Experimentally, Ir3Ta (Pm-3m) has a volume of 14.70 Å³/atom (diffraction). We ran HSE on Ir<sub>3</sub>Ta [#139] and found that its volume is 14.7 Å³ per atom.

We ran GGA-PBEsol on Cd<sub>5</sub>Se<sub>3</sub>Te<sub>2</sub> [#166] and found that its volume is 24.3 Å³ per atom.

We ran r²SCAN on Pt<sub>8</sub>Sn [#139] and found that its volume is 15.7 Å³ per atom.

When LuAgS2 [I41md] (at 3 GPa) is calculated with BLYP+D3 (remark: doubtful), the volume is 20.1 Å³ per atom.

Measurements on unstrained Mg4O9Ta2 (P-3c1) find a volume of 10.82 Å³/atom (diffraction). When corundum-type Mg<sub>4</sub>O<sub>9</sub>Ta<sub>2</sub> (under biaxial strain of +3% in the (11-20) plane) is calculated with GGA-PBEsol, the volume is 11.2 Å³ per atom.

When LiMoO<sub>4</sub>Rb [#173] is calculated with TPSS, the volume is 18.9 Å³ per atom.

When C10H10Ru (Pnma) is measured, the volume is 9.71 Å³/atom (292 K, diffraction). When alpha-ruthenocene (C<sub>10</sub>H<sub>10</sub>Ru) is calculated with r2SCAN+D3(BJ), the volume is 9.1 Å³ per atom.

We ran GGA-PBEsol on Ba<sub>5</sub>BiO<sub>2</sub>Sb [#8] and found that its volume is 33.1 Å³ per atom.

When Cs<sub>4</sub>IrS<sub>4</sub> [#12] (-1.5% axial strain in the [100] direction) is calculated with PET-OMat-S+D3(BJ) (machine-learned potential) (remark: not the ground state), the volume is 35.1 Å³ per atom.

When GeHfO<sub>6</sub>Zn<sub>2</sub> [#146] is calculated with SevenNet-0 (machine-learned potential), the volume is 11.0 Å³ per atom.

We ran HSE12 on CaLaPTe [#160] and found that its volume is 29.9 Å³ per atom.

Measurements on TiNi3 (P63/mmc) find a volume of 11.67 Å³/atom (diffraction). We ran DFT-LDA on TiNi3 [I4/mmm] and found that its volume is 11.0 Å³ per atom.

Experiment gives CTa2 (P-3m1) a volume of 13.77 Å³/atom (293 K, diffraction). We ran r²SCAN on α-CTa<sub>2</sub> and found that its volume is 13.8 Å³ per atom.

We ran MS1 on AlIn<sub>5</sub>P<sub>4</sub>Sb<sub>2</sub> [#156] and found that its volume is 27.8 Å³ per atom.

When MgCdScN [R3m] is calculated with PET-OMAD-S (machine-learned potential), the volume is 16.9 Å³ per atom.

When W3Au [Pm-3n] (+1.6% uniaxial strain along [111]) is calculated with GGA-PBEsol, the volume is 15.9 Å³ per atom.